formula	symmetry	case	functional	remark	result	measured
GaInHgTe₄	I4̄, no. 82	+1.5% (001) biaxial strain	PET-OMAD-S (machine-learned potential)	without LO-TO splitting	highest zone-center phonon 201 cm-1	-
ordered SnS₀.₁₂₅Se₀.₈₇₅	Pm, no. 6	-	revPBE	doubtful: it includes the strain energy of another functional's geometry	formation energy -0.37 eV/atom	-
InGa₅As₆	P3m1, no. 156	-	rSCAN	-	theoretical smallest direct gap 0.443 eV	-
ordered Mg₁.₅Zn₁.₅Al₂N₄	C2, no. 5	[010] axis strained uniaxially by +1.5%	DFT (r2SCAN)	-	longest distance from Mg to its first shell of neighbours 2.306 Å; mean transverse strain -0.626 %	-
zinc-blende indium antimonide	-	-	DFT-PBE	-	volume 36.5 Å³/atom	volume 34.12 Å³/atom (diffraction)
Zr11VO24	Pmm2	+3% biaxial strain in the (001) plane	DFT-PBE	-	lattice constant a 7.480 Å; lattice constant b 11.07 Å; lattice constant c 5.187 Å; density 5.562 g/cm³; mean distance to the nearest neighbour 2.064 Å; shortest distance from O to its first shell of neighbours 1.841 Å	-
FeB-type titanium monosilicide	-	[010] axis strained uniaxially by -2.4%	DFT-PBE	-	lattice constant a 6.608 Å; lattice constant b 3.559 Å; lattice constant c 5.024 Å; density 4.269 g/cm³; mean distance to the nearest neighbour 2.474 Å; shortest distance from Si to its first shell of neighbours 2.384 Å	TiSi (Pnma): a = 6.55, b = 3.64, c = 4.99 Å (published cell of synthetic TiSi, on the paper's own axes); unstrained TiSi (orthorhombic, Pnma): density 4.34 g/cm³ (printed as specific gravity)
WRuO₅	Amm2, no. 38	+0.75% (100) biaxial strain	DFT (r2SCAN)	-	density of states at the Fermi level 0.221 states/eV per atom	-
Cd₃STe₂	I4/mmm, no. 139	-	r2SCAN+rVV10	-	density of states within about 0.2 eV of the Fermi level 0.176 states/eV per atom	-
rock-salt zirconium nitride	Fm3̄m, no. 225	-	DFT (LDA)	-	bulk modulus 288 GPa	bulk modulus 248 GPa
iron carbide	Pnma, no. 62	-1.5% (100) biaxial strain	DFT-PBEsol	-	magnetic moment 1.28 μB/atom	unstrained Fe3C (cementite, Pnma): saturation moment per atom 1.2 μB (291 K, average per Fe atom at 18 C)
AlMo₂Ti	Fm3̄m, no. 225	-	DFT (LDA)	doubtful: the cell is unstable against strain in DFT	elastic constant C11 166.2 GPa; elastic constant C12 211.2 GPa; elastic constant C44 44.80 GPa	-
Sr2MnVO6	Fm-3m	-	CHGNet 0.3.0 (machine-learned potential)	without LO-TO splitting	highest zone-center phonon 621 cm-1	-
CoK₂I₄	P2₁/m, no. 11	-	DFT-PBEsol	-	largest spin moment on one atom 2.223 μB	-
ordered Hf₀.₅Zr₀.₂₅Ti₀.₂₅O₂	Pmm2, no. 25	at 1.5 GPa	SCAN	-	hole mass (harmonic mean over directions) 1.612 m_e	-
cubic lead titanate	Pm3̄m, no. 221	-	DFT-PBEsol	-	volume 12.2 Å³/atom	PbTiO3 (P4mm): volume 12.68 Å³/atom (298 K, diffraction)
Hf₂ZrBa₃O₉	Cmmm, no. 65	-	MACE-MPA-0+D3(BJ) (machine-learned potential)	-	bulk modulus 162 GPa	-
Fe₁₉Lu₅C₆	P6/mmm, no. 191	-	DFT-PBE	-	formation energy -0.15 eV/atom	-
Hg3S2Se	Cm	-	DFT-PBEsol	-	formation energy -0.17 eV/atom	-
rutile TiO2	P42/mnm	-	GW (G0W0 from LDA)	-	theoretical band gap 3.19 eV	band gap 3.05 eV (rutile, approximate)
Al₂AuInP₄	Pmm2, no. 25	[010] axis strained uniaxially by -0.8%	MACE-MPA-0 (machine-learned potential)	-	energy relative to the unstrained cell 0.324 meV/atom; uniaxial stress, positive in tension -0.591 GPa	-
Ta₅W₃	P2/m, no. 10	+4.5% shear deformation between [001] and [010]	TPSS	-	theoretical band gap 0.00 eV	-
ordered Ga₀.₅Al₀.₅N	P3m1, no. 156	+2% (0001) biaxial strain	DFT-PBEsol	-	lattice constant a 3.211 Å; lattice constant c 5.047 Å; density 4.596 g/cm³; mean distance to the nearest neighbour 1.925 Å; shortest distance from Ga to its first shell of neighbours 1.957 Å; longest distance from Ga to its first shell of neighbours 1.968 Å	-
ordered PbS₀.₅Se₀.₅	Pmm2, no. 25	at 1.5 GPa	PBE+rVV10L	doubtful: it includes the strain energy of another functional's geometry	enthalpy relative to the P4/nmm structure 3.66 meV/atom	-
ordered In₀.₅Ga₀.₅AlO₃	Cm, no. 8	-	DFT-PBE	-	volume 11.6 Å³/atom	-
LaScO3	P3m1	-	PET-OMat-S (machine-learned potential)	-	elastic constant C11 177.9 GPa; elastic constant C12 132.2 GPa; elastic constant C13 57.18 GPa; elastic constant C33 125.2 GPa; elastic constant C44 54.65 GPa	-
W₂TiB₆	R3̄m, no. 166	-	DFT-PBEsol	-	density of states within about 0.2 eV of the Fermi level 0.400 states/eV per atom; shear modulus (Hill average) 185.4 GPa; Young's modulus (Hill average) 462.0 GPa; elastic constant C11 620.3 GPa; elastic constant C12 139.8 GPa; elastic constant C13 204.6 GPa	-
PtSTe	Cm, no. 8	[010] axis strained uniaxially by +1.5%	DFT-PBEsol	-	theoretical band gap 0.00 eV	-
Bi₂Sn₂Au	C222, no. 21	-	DFT-PBEsol	-	formation energy -0.03 eV/atom	-
HfIn₂SrO₆	R32, no. 155	at 12 GPa	PET-MAD-S 1.6 (machine-learned potential)	-	volume 12.3 Å³/atom	-
HTT lanthanum cuprate	-	+3.6% (110) biaxial strain	revPBE	-	density of states within about 0.2 eV of the Fermi level 0.134 states/eV per atom	-
CrPAs	C2/m	-	SevenNet-l3i5 (machine-learned potential)	-	volume 14.1 Å³/atom	-